{"formula": "Mg2Fe2SnRu2O12", "sg": "C2/m", "xc": "HSE06", "calculated energy band gap [eV]": 0.7}
{"formula": "Cs-Sc-In-Sn compound Cs₂ScInSn₃", "sg": "Pnma", "xc": "r²SCAN", "calculated energy band gap [eV]": 0.8}
{"formula": "Ni₂IrO₅ (nickel iridium oxide)", "sg": "P1̄", "xc": "r2SCAN+U", "calculated energy band gap [eV]": 0.0}
{"formula": "Cu₇Ge₈Sb₅S₂₄", "sg": "P1", "xc": "HSE06", "calculated energy band gap [eV]": 1.7}
{"formula": "HoVO₄ (holmium vanadium oxide)", "sg": "I4₁/amd", "xc": "r²SCAN", "remark": "4f levels left out", "calculated energy band gap [eV]": 3.3, "experiment": "band gap 3.79 eV (optical absorption)"}
{"formula": "ZnSiO₃", "sg": "R3c", "xc": "HSE06", "calculated energy band gap [eV]": 5.8}
{"formula": "Li₃SrCuS₃ (lithium strontium copper sulfide)", "sg": "R3m", "xc": "r²SCAN", "calculated energy band gap [eV]": 2.2}
{"formula": "GaAlO₃ (gallium aluminum oxide)", "sg": "R3c", "xc": "HSE06", "calculated energy band gap [eV]": 5.9, "experiment": "GaAlO3 (alloy, R-3c): band gap 6.45 eV (film, XPS energy-loss onset)"}
{"formula": "Y₃ScP₄ (yttrium scandium phosphide)", "sg": "Pm3̄m", "xc": "HSE06", "calculated energy band gap [eV]": 0.0}
{"formula": "LiGeBO₃", "sg": "Cc", "xc": "HSE06", "calculated energy band gap [eV]": 3.7}
{"formula": "Tl₂HgCd₃Te₅ (thallium mercury cadmium telluride)", "sg": "Cm", "xc": "r2SCAN+rVV10", "calculated energy band gap [eV]": 1.3}
{"formula": "AcS₂ (actinium sulfide)", "sg": "P4/mbm", "xc": "GW (G0W0@r2SCAN)", "calculated energy band gap [eV]": 1.8}
{"formula": "Cs₉In₅Si₇O₂₆", "sg": "R3", "xc": "r2SCANh", "calculated energy band gap [eV]": 3.2}
{"formula": "TaRe₄C₅ (tantalum rhenium carbide)", "sg": "Amm2", "xc": "r²SCAN", "calculated energy band gap [eV]": 0.0}
{"formula": "Ti₂VCoZnSi", "sg": "P4̄m2", "xc": "r²SCAN", "calculated energy band gap [eV]": 0.0}
{"formula": "CdOI₂", "sg": "R3m", "xc": "r2SCAN+rVV10", "calculated energy band gap [eV]": 0.0}
{"formula": "In₂GeSe₅", "sg": "Pc", "xc": "r2SCAN+rVV10", "calculated energy band gap [eV]": 1.1}
{"formula": "Li₃AlF₆ (lithium aluminum fluoride)", "sg": "C2/m", "xc": "r²SCAN", "calculated energy band gap [eV]": 9.2}
{"formula": "Ga₃Ge₂ (gallium germanide)", "sg": "C2", "xc": "r²SCAN", "calculated energy band gap [eV]": 0.0}
{"formula": "BaMgTe₂ (barium magnesium telluride)", "sg": "Pnma", "xc": "r2SCAN+rVV10", "calculated energy band gap [eV]": 1.6}
{"formula": "Ag₅H₂F₁₂", "sg": "P2₁/c", "xc": "HSE06", "calculated energy band gap [eV]": 2.5}
{"formula": "ZnGa₂O₂ (zinc gallium oxide)", "sg": "Pnnm", "xc": "HSE06", "calculated energy band gap [eV]": 0.4}
{"formula": "Hg₂Te (mercury telluride)", "sg": "P3₁21", "xc": "r2SCAN+rVV10", "calculated energy band gap [eV]": 0.0}
{"formula": "ZrPS4Cl", "sg": "P-1", "xc": "r2SCAN+rVV10", "calculated energy band gap [eV]": 1.7}